Calculated properties

Mn2CoPd [P4/mmm], +2% [001] uniaxial strain, lateral dimensions fixed / DFT-PBEsol / density of states within about 0.2 eV of the Fermi level: 0.552 states/eV per atom / mean Fermi velocity: 3.359 10⁵ m/s / spin polarisation near the Fermi level: 53.69 % / largest spin moment on one atom: 3.471 μB / energy relative to the unstrained cell: 3.313 meV/atom / uniaxial stress, positive in tension: 4.308 GPa
Li2NaAs [Fm-3m] / SevenNet-0 (machine-learned potential) / lowest optical phonon at the zone centre (negative if imaginary): 122.0 cm⁻¹
Y3TiO6 [Cm] / MACE-MPA-0 (machine-learned potential) / bulk modulus: 127 GPa
silver difluoride, 2D slab / SevenNet-l3i5 (machine-learned potential) / formation energy: -1.1 eV/atom
TaMo5 [Cmmm], +1% (001) biaxial strain / DFT-PBE / energy relative to the unstrained cell: 4.667 meV/atom / mean in-plane stress, positive in tension: 4.754 GPa
SiGe [P63/mmc] / GFN1-xTB (tight binding) / density of states within about 0.2 eV of the Fermi level: 0.496 states/eV per atom / mean Fermi velocity: 6.301 10⁵ m/s / energy relative to the Imm2 structure: 380.1 meV/atom
SnGeBi4S8, 2D slab / DFT-PBEsol / hole mass (harmonic mean over directions): 0.741 m_e
TaWMoN3 [P3m1], +1% (0001) biaxial strain / DFT (r2SCAN) / theoretical band gap: 0.0 eV
ordered WS0.5Se1.5 [P3m1], under uniaxial strain of +1.5% in the [1-100] direction / PET-MAD-S 1.6+D3(BJ) (machine-learned potential) / volume: 20 Å³/atom
ordered In0.5Al0.5P [P3m1] / PET-OMat-S (machine-learned potential) / shear modulus (Hill average): 37.97 GPa / Young's modulus (Hill average): 96.22 GPa / elastic constant C11: 121.2 GPa / elastic constant C12: 47.39 GPa / elastic constant C13: 34.46 GPa / elastic constant C33: 145.2 GPa
HgMgSeTe [R3m] / DFT (r2SCAN) (remark: doubtful: it includes the strain energy of another functional's geometry) / formation energy: -0.7 eV/atom
Cs2LiBiCl6 [P4/mmm] / DFT-PBEsol / density: 3.733 g/cm³ / mean distance to the nearest neighbour: 2.812 Å / lattice constant a: 5.346 Å / lattice constant c: 10.81 Å / mean distance from the Cl site to its 2 nearest neighbours: 2.683 Å
Pb2ScSbO6 [Amm2] / RPBE / formation energy: -1.6 eV/atom
ordered Si0.1Ge0.9 [Imm2] / SevenNet-l3i5 (machine-learned potential) (remark: without LO-TO splitting) / highest zone-center phonon: 335 cm-1
PbSi3 [Fmm2] / DFT-PBEsol / volume: 26 Å³/atom
HfVTaN3 [P3m1] / DFT (LDA) / volume: 10 Å³/atom
PbMnI4 [R-3m], +0.5% (0001) biaxial strain / DFT (LDA) / largest spin moment on one atom: 4.770 μB
ordered Ge1.5Sn1.5N4 [R3] / DFT-PBEsol / volume: 13 Å³/atom
Au2HgIn [P-6m2], at 0.5 GPa / DFT (LDA) / lattice constant a: 4.294 Å / lattice constant c: 16.07 Å / density: 13.77 g/cm³ / mean distance to the nearest neighbour: 2.746 Å / mean distance from the In site to its 6 nearest neighbours: 2.816 Å
Ag2Cu3AuSn2 [Pm] / DFT (LDA) / formation energy: 0.0 eV/atom
MoSeTe [R3m], +2% (0001) biaxial strain / HSE06@PBE / theoretical band gap: 0.9 eV
Pt2NiZn [C2/m] / DFT (LDA) / formation energy: -0.3 eV/atom
BiSbS2 [P3m1], +2.4% biaxial strain in the (0001) plane / PET-OMat-S+D3(BJ) (machine-learned potential) / energy relative to the unstrained cell: 6.626 meV/atom / mean in-plane stress, positive in tension: 1.645 GPa
Sr2GaMnO5F [Pmmm] / PW91+U (remark: not the ground state) / magnetic moment: 0.3 μB/atom
Ga2InAsSb2 [I-4m2] / RPBE / theoretical band gap: 0.0 eV
ω-hafnium metal / PET-OMat-S (machine-learned potential) / volume: 22 Å³/atom [experiment: Hf (P63/mmc): volume = 22.38 Å³/atom (diffraction)]
ThZn2 [P6/mmm], applied [1-100]–[11-20] shear of +3.6% / WC / density of states within about 0.2 eV of the Fermi level: 1.090 states/eV per atom / mean Fermi velocity: 3.328 10⁵ m/s
ordered In0.5Ga0.5S, 2D slab, at the lattice parameters of InGaSe2 / revTPSS / theoretical smallest direct gap: 1.578 eV
ordered Ga0.5Al0.5Sb [R3m] / SevenNet-0 (machine-learned potential) (remark: without LO-TO splitting) / highest zone-center phonon: 280 cm-1
VCo2PtSi2 [P21/m] / DFT-PBE / volume: 12 Å³/atom
ScRh6C2S2 [Pm] / DFT-PBEsol / shortest distance from Sc to its first shell of neighbours: 2.439 Å / longest distance from Sc to its first shell of neighbours: 2.525 Å
zinc-blende cadmium(II) telluride [F-43m], +1% [001] uniaxial strain, lateral dimensions fixed / Stillinger-Weber (force field) (remark: without LO-TO splitting) / highest zone-center phonon: 169 cm-1 [experiment: unstrained CdTe (F-43m): highest zone-centre phonon = 141 cm⁻¹ (Raman scattering)]